## TaSiAs (No. 62)
r2SCAN results
mean atomic volume: 16.1 Å³/atom
observed: TaSiAs (P4/nmm): volume = 16.03 Å³/atom (diffraction)

## PbAs$_{2}$O$_{6}$ (No. 162)
HSE06 results
theoretical minimum direct energy gap: 4.39 eV
theoretical E$_{g}$ (with SOC): 3.82 eV
ρ: 6.59 g/cm3
E$_{hull}$ (compound itself excluded from the hull): -62 meV per atom
observed: density = 6.42 g/cm³ (288 K, specific gravity 15/15 C, crystalline salt)

## PbCu12Cd6Ge5Te24 (C2)
HSEsol results
magnetization M: 0.00 μB per atom

## Ni$_{3}$In (No. 194)
r2SCAN+rVV10 results
magnetization M: 0.00 μB per atom

## Rh$_{2}$AlB$_{2}$ (No. 65)
r2SCAN results
formation energy: -0.35 eV atom⁻¹

## Ga$_{2}$SbO$_{5}$ (No. 63)
r2SCAN+rVV10 results
magnetization M: 0.00 μB per atom

## Ag8In3 (C2/m), neutral In vacancy
r2SCAN results
vacancy-induced change in total magnetic moment: 0.00 μ_B

## Na$_{4}$Al$_{3}$Ge$_{3}$HO$_{12}$ (No. 218)
r2SCAN results
STH binding energy: 1.11 eV
ε$_{STH}$ − ε$_{VBM}$: 2.24 eV

## KNiCr4S8 (C2/m), (20-1) surface
r2SCAN results
r2SCAN molecular adsorption energy of H$_{2}$O: -0.83 eV

## PbAu$_{8}$In$_{7}$Se$_{16}$ (No. 81)
HSEsol results
theoretical band gap E$_{g}$: 0.94 eV

## rock-salt SrO
r2SCAN+rVV10 results
formation energy: -3.04 eV atom⁻¹
observed: formation enthalpy = -592 kJ/mol (NaCl type, 298 K)

## Ni$_{2}$SiTe (No. 160)
r2SCAN results
mean atomic volume: 16.3 Å³/atom

## double perovskite Ba$_{2}$ScNbO$_{6}$
G0W0@r2SCAN results
theoretical minimum direct gap minus fundamental gap from G0W0, excluding exciton binding: 0.00 eV

## paramelaconite (Cu$_{4}$O$_{3}$)
r2SCAN+U results
mean atomic volume: 11.9 Å³/atom
observed: volume = 12.09 Å³/atom (diffraction)

## BaHf$_{8}$C$_{2}$N$_{8}$ (No. 10)
r2SCAN results
formation energy: -1.71 eV atom⁻¹

## CaLa2PdO6 (P21/c)
r2SCAN results
formation energy: -2.73 eV atom⁻¹

## Cu2AlBS4 (I-4)
a calculation of effective masses (r2SCAN on HSE06's structure, without spin-orbit coupling) results
conduction-band density of states effective mass: 0.48 m_0
hole density-of-states effective mass: 2.35 m_0
average effective mass of holes: 1.73 m_0
closest approach in energy of the next band to the lowest conduction band in the vicinity of the CBM: 0.65 eV
m*$_{e}$ along the lightest axis: 0.41 m_0
effective electron mass m$_{n}$* in the direction of largest mass: 0.71 m_0

## Na$_{3}$Sr$_{4}$AgTe$_{4}$F$_{4}$ (No. 111)
r2SCAN+rVV10 results
formation energy: -2.40 eV atom⁻¹

## Zr$_{3}$Si (310) (No. 86)
r2SCAN results
WF: 3.40 eV

## WSi$_{7}$Se$_{8}$S$_{7}$F (110) (No. 1)
r2SCAN+rVV10 results
remark: may be polar
surface energy per unit area: 0.48 J/m^2

## Sb(BF$_{4}$)F$_{4}$ (120) (No. 63)
r2SCAN+rVV10 results
surface energy per unit area: 0.13 J/m^2

## ScZrPd2 (Fm-3m)
r2SCAN results
mean atomic volume: 18.3 Å³/atom

## SrCaCu4 (Imm2)
r2SCAN results
ρ: 5.44 g/cm3
E$_{hull}$ (compound itself excluded from the hull): 68 meV per atom
atomisation energy per atom: 3.28 eV atom⁻¹
electronic DOS g(E$_{F}$): 0.37 per eV per atom

## AgSr3AsTe2 (P63/mmc, hexagonal)
r2SCAN+rVV10 results
incompressibility: 45 GPa

## Ti$_{3}$C (No. 187), no spin
r2SCAN results
ρ: 4.52 g/cm3
atomisation energy per atom: 5.93 eV atom⁻¹
electronic DOS g(E$_{F}$): 0.71 per eV per atom

## Li$_{2}$Pd$_{2}$Se (No. 224)
r2SCAN results
incompressibility: 63 GPa

## Fe$_{2}$W$_{3}$O$_{12}$ (No. 148)
r2SCAN+U results
formation energy: -2.01 eV atom⁻¹

## Zn4Te3Se (P-43m), Li on Zn's site
derived from HSE06 and from a hydrogen-like model (on r2SCAN+rVV10's band mass) results
distance from the dopant's acceptor transition level to the nearer of the VBM and CBM: 0.08 eV

## ScHf7N10 (Pm)
r2SCAN results
ρ: 10.38 g/cm3
atomisation energy per atom: 7.29 eV atom⁻¹
electronic DOS g(E$_{F}$): 0.072 per eV per atom

## TiVMnFe (No. 216)
r2SCAN results
theoretical band gap E$_{g}$: 0.00 eV

## TaPd$_{2}$ (110) (No. 139)
r2SCAN results
surface energy per unit area: 2.01 J/m^2

## Rb$_{2}$HfO$_{2}$(O$_{2}$) (No. 15)
PBE0 results
formation energy: -2.19 eV atom⁻¹